crystal	symmetry	system	theory	remark	result	measured
Mo2As3 (molybdenum arsenide)	P-6m2, hexagonal	-	r2SCAN	-	density of states within about 0.4 eV of the Fermi level 0.275 states/eV per atom	-
Ba3Sr3Sn2PbGe3	C2, monoclinic	-	TM	doubtful: it includes the strain energy of another functional's geometry	energy of mixing from BaSrSnGe and BaSrPbGe in the Amm2 structure 0.864 meV/atom	-
BaYNO	Pca21	(110) surface, 10.9 Å film	r²SCAN+rVV10	-	ionization potential 2.14 eV	-
LaTaO4	Cmc21	Sb substituting for Ta, 1 in 4	DD-RSH-CAM	-	calculated widest gap near the Fermi level 6.529 eV; calculated gap between filled and empty levels 6.529 eV	-
Sc-Zr-Bi compound ScZr2Bi	Cmcm, orthorhombic	(001) slab, 8.5 Å thick film	r2SCAN	-	work function 3.67 eV	-
BaRhCu2	R3m	(11-20) surface, 8.6 Å film	HSEsol+SOC	-	work function 2.95 eV	-
HfZr2S3Se3	-	sheet	r²SCAN+D3(BJ)	doubtful	ionization potential 6.22 eV	-
TaW2	P63/mmc	-	EAM (force field)	-	elastic constant C44 84.90 GPa; Poisson's ratio (Hill average) 0.321; longitudinal speed of sound in a polycrystal 4.612 km/s; transverse speed of sound in a polycrystal 2.369 km/s; elastic Debye temperature 302.7 K	-
Mn-Pd-In-Sn compound Mn2Pd4InSn	R-3m, rhombohedral	neutral point defect Sn_Mn, 32-atom host supercell	HSE06	-	density of states within about 0.4 eV of the Fermi level 0.288 states/eV per atom; spin polarisation near the Fermi level -11.93 %; net spin moment of the cell 31.24 μB; largest spin moment on one atom 4.436 μB	-
ilmenite-type zinc metastannate	-	point defect Se_Sn, site fraction 1/8	HSE06	-	calculated widest gap near the Fermi level 2.535 eV; calculated gap between filled and empty levels 2.535 eV	undoped ZnSnO3 (R-3): band gap = 3.7 eV (powder, optical absorption)
Y-Ni-Cu compound Y2Ni3Cu	P63/mmc, hexagonal	neutral point defect Vac_Y, 36-atom host supercell	r2SCAN	-	density of states within about 0.4 eV of the Fermi level 0.591 states/eV per atom	-
ordered Hf0.5Ti0.5S2	P21, monoclinic	(100) slab, 11.6 Å thick film	HSE12	-	ionization potential 6.81 eV	-